First-principles data

trigonal HfW$_{2}$O$_{8}$ [No. 164], -0.8% (0001) biaxial strain by r2SCAN+D3(BJ)-ATM+SOC => average volume per atom 16.1 Å3/atom
Sc6As3Te2Se [C2/m] by PBEsol => average volume per atom 21.3 Å3/atom
rhombohedral ordered InP$_{0.25}$As$_{0.5}$Sb$_{0.25}$ [No. 160] by MS0 => average volume per atom 29.4 Å3/atom
cotunnite-type ZrO$_{2}$ [No. 62] by PBEsol => average volume per atom 9.9 Å3/atom; vs expt.: ZrO2 (P21/c): volume = 11.72 Å³/atom (diffraction)
rhombohedral Na$_{4}$AgCl$_{5}$ [No. 166] by PBEsol => average volume per atom 21.6 Å3/atom
cubic Mg$_{2}$Si [No. 225] by PBEsol+D3(BJ) => average volume per atom 20.3 Å3/atom; vs expt.: volume = 21.34 Å³/atom (diffraction)
alpha-Pt$_{2}$Si, ε_[001] = -2%, uniaxial by MACE-MPA-0 (machine-learned potential) => average volume per atom 15.5 Å3/atom; vs expt.: unstrained Pt2Si (I4/mmm): volume = 15.49 Å³/atom (diffraction)
trigonal Sc$_{2}$CH$_{2}$ [No. 164], +0.5% (0001) biaxial strain by HSE06 => average volume per atom 10.8 Å3/atom
MgHfIrGa [F-43m] by TM => average volume per atom 15.9 Å3/atom
tetragonal ZrAuGe$_{2}$ [No. 123] by OFR2 => average volume per atom 17.5 Å3/atom
Hf3ZrS2Se4Te2 [Cm] by HSE06+D3(BJ) => average volume per atom 24.6 Å3/atom
GeSi2 [C2/m] by PBEsol => average volume per atom 20.9 Å3/atom